N5SiTh2Y (Pna21), gap: G0W0, wavelength: 589, thickness: 500 / r2SCAN with independent particles and G0W0's gap, where absorption reaches 1 per μm / absorption onset (α = 1 μm⁻¹) 3.16 eV
Mg3ScN3 (R-3) / r²SCAN / volume per atom 12.2 Å³/atom
Co2Mn3NiO8 (C2/m) / r²SCAN / mass density 5.44 g/cm^3 / energy above the convex hull of competing phases -4 meV atom⁻¹ / cohesive energy of the solid 5.05 eV atom⁻¹ / density of states at the Fermi level 0.11 per eV per atom
Ba2SrF6 (Fm-3m) / r2SCAN+U / volume per atom 17.5 Å³/atom
AgAuY2 (Fm-3m) / r²SCAN / mass density 8.59 g/cm^3 / energy above the convex hull of competing phases 13 meV atom⁻¹ / cohesive energy of the solid 4.26 eV atom⁻¹ / density of states at the Fermi level 0.55 per eV per atom
Ni2ZrS4 (Cmmm) / r²SCAN / formation energy per atom -0.93 eV atom⁻¹
Ge4OsP4 (P1) / HSE / computed minimum vertical gap between the valence and conduction bands 2.13 eV
BaCu2O3 (Cmmm) / r2SCAN+rVV10, from the elastic constants / longitudinal sound velocity vl (polycrystalline average) 5.29 km/s / vt (polycrystal) 2.81 km/s / Debye characteristic temperature from elastic data 364 K
SbPO4 (P21/m) / r2SCAN+rVV10 / B0 46 GPa; vs observed: bulk modulus = 36 GPa (monoclinic layered, 300 K, high-pressure powder XRD)
Al2MgSe4 (R-3m) / r²SCAN / high-frequency dielectric constant ε∞ (r2SCAN) 5.25
Cl6LiYb2 (P-31m) / r²SCAN / mass density 4.09 g/cm^3 / cohesive energy of the solid 3.97 eV atom⁻¹ / density of states at the Fermi level 1.13 per eV per atom
CsO2 (Fmmm) / r2SCAN+U / maximum local moment m_max 0.31 μ_B / saturation magnetisation μ_0M_s 0.00 T / energy change from FM to the most stable non-FM ordering -28.2 meV per magnetic atom
BaBrHO (Pnma) / r²SCAN / computed minimum vertical gap between the valence and conduction bands 5.06 eV
AgCoCsTe2 (Cccm), double counting: following, kelvin: 600 / PBEsol+DMFT at 600 K, paramagnetic / DMFT band gap in the paramagnetic phase 1.7 eV / largest persistent on-site moment along one axis in the paramagnetic DMFT solution 2.8 μ_B / max. local √⟨m_z²⟩ (DMFT) 2.85 μ_B
F4PdSr (P42/mmc) / r²SCAN / mass density 4.33 g/cm^3 / energy above the convex hull of competing phases 87 meV atom⁻¹ / cohesive energy of the solid 4.32 eV atom⁻¹; vs observed: F4PdSr (KBrF4 type, I4/mcm): density = 4.97 g/cm³ (pycnometry)
OsPTe (P21/c) / GGA-PBE / formation energy per atom -0.36 eV atom⁻¹
CoNTh (P4/nmm) / r²SCAN / volume per atom 16.0 Å³/atom
Ca2MnO6Tc (C2/m) / r²SCAN / maximum local moment m_max 2.41 μ_B / saturation magnetisation μ_0M_s 0.00 T / energy change from FM to the most stable non-FM ordering -96 meV per magnetic atom
Cu3O6Sc (R-3m) / r²SCAN / mass density 3.79 g/cm^3 / cohesive energy of the solid 4.48 eV atom⁻¹
Li2PaSe3 (Immm) / r2SCAN+rVV10 / rigidity modulus 27 GPa / Young modulus 66 GPa
Cr2O7P2 (C2/m), compare: mixture / GGA-PBEsol / V_PBEsol 11.77 Å³/atom / PBEsol formation enthalpy ΔHf at 0 K -1.938 eV atom⁻¹ / highest PBEsol on-site magnetic moment 2.97 μ_B; vs observed: Cr2O7P2 (C2/c): volume = 11.83 Å³/atom (140 K, diffraction)
NdOs2Si2 (I4/mmm) / r²SCAN / formation energy per atom -0.76 eV atom⁻¹
LiBaSb (P63/mmc) / r²SCAN / mass density 4.58 g/cm^3 / cohesive energy of the solid 3.20 eV atom⁻¹
CsReO2F4 (Cm) / r²SCAN / high-frequency dielectric constant ε∞ (r2SCAN) 2.44